When Ti2GeC MAX phase [P63/mmc] is calculated with SCAN, the shear modulus (isotropic average) is 117 GPa, the polycrystalline Young's modulus E is 286 GPa, the isotropic Poisson's ratio is 0.220, the stiffness matrix element C11 is 313 GPa, the stiffness matrix element C12 is 84.5 GPa and the stiffness matrix element C13 is 106 GPa.
Measurements on La (P63/mmc) find a shear modulus of 14.9 GPa (dhcp), a Young's modulus of 37.9 GPa and a Poisson's ratio of 0.288 (A3 (hexagonal)). We ran B3LYP on dhcp La and found that its shear modulus (isotropic average) is 13.9 GPa, its polycrystalline Young's modulus E is 35.5 GPa, its isotropic Poisson's ratio is 0.276, its stiffness matrix element C11 is 46.5 GPa, its stiffness matrix element C12 is 19.4 GPa and its stiffness matrix element C13 is 14.0 GPa.
In experiments on TbScO3 (Pnma), the band gap is 5.61 eV (film, ellipsometry). When terbium scandium oxide (TbScO₃) [#62] is calculated with B3LYP (remark: 4f levels left out), the computed E_g is 6.55 eV.
When LiZnPO4 (Cc) is measured, the volume is 12.02 Å³/atom (diffraction). We ran r2SCAN+D4 on α-LiZnPO₄ and found that its cell volume per atom is 11.8 A^3/atom.
We ran LAK on YNi₂B₂C [#139] and found that its net magnetic moment μ is 0.02 μ_B/atom.
When CrB2 (P6/mmm) is measured, the formation enthalpy is -30 kcal/mol (hexagonal). When AlB2-type CrB2 [P6/mmm] is calculated with PET-OMATPES (a learned potential that was trained on r2SCAN), at its own relaxed structure and not DFT's, the E_f is -0.42 eV atom⁻¹.
As measured, Ni3Al (Pm-3m) has a net moment of 0.0563 μB/atom (at a low temperature). When γ′-Ni₃Al [#221] is calculated with r2SCAN, the net magnetic moment μ is 0.23 μ_B/atom.
Experimentally, Bi4Si3O12 (I-43d) has a volume of 14.28 Å³/atom (diffraction). When eulytite (Bi₄Si₃O₁₂) is calculated with HSEsol, the cell volume per atom is 14.1 A^3/atom.
When DyNiSb [F-43m] is calculated with r2SCAN+D3, the E_f is -1.03 eV atom⁻¹.
Measurements on LiAl (Fd-3m) find a formation enthalpy of -48.6 kJ/mol (experimental value quoted from Barin's thermochemical tables). We ran BLYP on β-LiAl [#227] and found that its E_f is -0.30 eV atom⁻¹.
When potassium rhenium hydride (K₂ReH₉) [#189] is calculated with r2SCAN0, the E_f is -0.35 eV atom⁻¹.
When Ba₂V₄Te₃O₁₈ [#15] is calculated with revPBE+D3, the E_f is -1.99 eV atom⁻¹.
We ran HSE06 on CrP4 [C2/c] and found that its computed lowest direct bandgap is 1.23 eV.
In the lab, K (Im-3m) shows a = 5.247 Å (bcc). When body-centered cubic K is calculated with optB88-vdW, the cell parameter a is 5.162 Å.
In the lab, CaSi2O5 (C2/c) shows a volume of 10.00 Å³/atom (diffraction). When titanite-type CaSi₂O₅ [#15] is calculated with MS2, the cell volume per atom is 10.0 A^3/atom.
We ran revPBE+D3 on Na₂Ti₂Sb₂O [#139] (remark: in its own antiferromagnetic order) and found that its net magnetic moment μ is 0.00 μ_B/atom.
When Fe2CoGa (L2_1, Fm-3m) is measured, the saturation moment per atom is 1.27 μB. When inverse Heusler Fe₂CoGa is calculated with r2SCAN0 (remark: in its own antiferromagnetic order), the net magnetic moment μ is 0.00 μ_B/atom.
We ran r2SCAN on Heusler Ru₂MnGa and found that its spin magnetic moment μ_S on the manganese atom is 3.05 μ_B.
In the lab, Tl2Te (C2/c) shows a volume of 32.68 Å³/atom (293 K, diffraction). We ran LDA on thallium telluride (Tl₂Te) [#15] and found that its cell volume per atom is 30.4 A^3/atom.
In the lab, Sb2Te2Se (R-3m) shows a = 4.178, c = 29.896 Å (rhombohedral tetradymite, 300 K, hexagonal setting, powder XRD). We ran BLYP on tetradymite-type Sb2Te2Se [R-3m] (remark: it relaxed far from the starting structure) and found that its cell parameter a is 4.359 Å and its length of lattice vector c is 49.791 Å.
When RhSe2 (Pa-3) is measured, a = 5.964 Å (C2). We ran vdW-DF-cx on pyrite-type RhSe2 [Pa-3] and found that its cell parameter a is 6.019 Å.
When Co2FeSi [Fm-3m] is calculated with r2SCANh, the cell volume per atom is 10.9 A^3/atom.
Experimentally, DyVO4 (I41/amd) has a = 7.135, c = 6.288 Å (diffraction). When zircon DyVO₄ is calculated with r2SCAN+D3, the cell parameter a is 7.099 Å and the length of lattice vector c is 6.257 Å.
Measurements on Tm (P63/mmc) find a shear modulus of 29.1 GPa (hcp), a Young's modulus of 75.5 GPa (hcp), a Poisson's ratio of 0.213 (hcp, 300 K), a C11 of 92.5 GPa (ultrasonic velocities at room temperature) and a C12 of 33.5 GPa (ultrasonic velocities at room temperature). We ran r2SCAN0 on hcp Tm (remark: perhaps far from converged in the k-mesh) and found that its shear modulus (isotropic average) is 40.7 GPa, its polycrystalline Young's modulus E is 95.7 GPa, its isotropic Poisson's ratio is 0.176, its stiffness matrix element C11 is 105 GPa, its stiffness matrix element C12 is 33.2 GPa and its stiffness matrix element C13 is 11.8 GPa.